Task: estimate the vdW-DF2 result for LiBS2 (lithium metathioborate) (space group I-42d, no. 122).
Answer: energy of formation -0.96 eV/atom

When unstrained NbS2 (P63/mmc) is measured, the band gap is 0 eV (a metal, no gap).
Task: estimate the PBEsol+DMFT result for NbS2 (niobium(IV) sulfide) (space group R-3m, no. 166) ((0001) biaxial strain, ε = -0.5%).
Answer: computed band gap 0.00 eV

Task: estimate the DFT-LDA result for CdZn3SeTe3 (space group R3m, no. 160) (at a pressure of 2 GPa).
Answer: volume 26.3 Å³/atom

Q: What does PET-OMat-S (machine-learned potential) give for Sc2Ag3 (space group I4/mmm, no. 139) (at a pressure of 7.5 GPa)?
A: The lowest optical phonon at the zone centre (negative if imaginary) is 99.12 cm⁻¹.